First-principles data

DFT-PBE run on RbKLa₂Te₄ (C2/m, no. 12), +0.5% uniaxial strain along [001] finished: volume = 40.9 Å³ per atom
DFT-PBE run on BiSbS3, sheet, -0.75% uniaxial strain in its plane, at right angles to a shortest lattice vector finished: calculated band gap = 0.85 eV
DFT-PBE run on CaCdAsI (Pmm2), +1% uniaxial strain along [001] finished: calculated band gap = 1.08 eV
DFT-PBEsol run on wurtzite GaSb (P63mc), +0.5% biaxial strain in the (0001) plane finished: volume = 28.8 Å³ per atom
DFT-PBE run on TiSi (Cmmm) finished: volume = 14.6 Å³ per atom
DFT-PBE run on MoRu (P4/mmm) finished: volume = 14.8 Å³ per atom
DFT (LDA) run on InGa3Se3S (P3m1), at 1.5 GPa finished: volume = 22.9 Å³ per atom
SevenNet-l3i5 (machine-learned potential) run on Sr2HfRuO6 (I4/m), +2.4% uniaxial strain along [110], other dimensions held finished: energy relative to the unstrained cell = 6.424 meV/atom, uniaxial stress, positive in tension = 6.312 GPa
DFT-PBE run on CoAg (P6̄m2, no. 187) (remark: doubtful: it includes the strain energy of another functional's geometry) finished: formation energy = 0.51 eV per atom
PBE0 run on In₃GaO₆ (R3, no. 146) finished: calculated band gap = 3.71 eV
DFT-PBEsol run on sodium manganese dioxide (NaMnO₂) (P2/c, no. 13), -1.6% biaxial strain in the (010) plane finished: largest spin moment on one atom = 3.411 μB, energy relative to the unstrained cell = 4.248 meV/atom, mean in-plane stress, positive in tension = -3.821 GPa; vs lab value: unstrained NaMnO2 (C2/m): ordered moment = 2.92 μB (for Mn, neutron powder diffraction)
DFT-PBEsol run on Ba₂Pt₅Pd₅ (Cmmm, no. 65), -2.25% biaxial strain in the (001) plane finished: volume = 18.2 Å³ per atom
DFT-PBE run on TaNbTe₈ (P422, no. 89) finished: elastic constant C44 = 11.94 GPa
PET-OMat-S (machine-learned potential) run on VNi₂ (I4/mmm, no. 139) finished: elastic constant C11 = 224.2 GPa, elastic constant C12 = 224.9 GPa, elastic constant C13 = 130.4 GPa, elastic constant C33 = 339.2 GPa, elastic constant C44 = 91.33 GPa
PBE+D3(BJ) run on Ca₂GaSn (Amm2, no. 38) finished: calculated band gap = 0.00 eV
SevenNet-0 (machine-learned potential) run on Ca₂ZnO₂Cl₂ (I4/mmm, no. 139) finished: bulk modulus = 63 GPa